TiTc in Pm-3m was studied in DFT-r2SCAN, where its total magnetic moment per atom equals 0.0 Bohr magnetons per atom.
Within a search for hops corrected in HSE06 (with a learned potential, which alone relaxed some or all structures), La3YO6 in Ia-3, no. 206 (ion: Cu, by: interstitial, directions: 1) is found to have a HSE06-calculated migration energy E_m of Cu_i along the easiest route of 1.39 eV.
In5As3S3 in Pmm2, no. 25 was studied in G0W0 with spin-orbit coupling, where its calculated VBM–CBM gap equals 1.1 eV.
Within DFT-r2SCAN, Ba7In3O2 in I4/mmm is found to have a modulus of rigidity of 14 GPa and a Young's modulus E of 36 GPa.
MgZr(BO3)2 in R-3 was studied in DFT-HSE06, where its calculated VBM–CBM gap equals 6.1 eV.
In the lab, Ni2SiO4 (Pnma) shows a formation enthalpy of -1397 kJ/mol (olivine, 298.15 K, combined solution calorimetry and phase equilibria). Within DFT-r2SCAN, Ni2SiO4 (dinickel orthosilicate) in Pnma, no. 62 is found to have a formation enthalpy of -2.0 eV atom⁻¹.
Within r²SCAN+U, PbCo7B16O32 in C2, no. 5 is found to have a calculated E_g (with SOC) of 2.40 eV.
Within r²SCAN+rVV10, La4Mg3In in R-3m, no. 166 is found to have an average volume per atom of 31 Å^3/atom.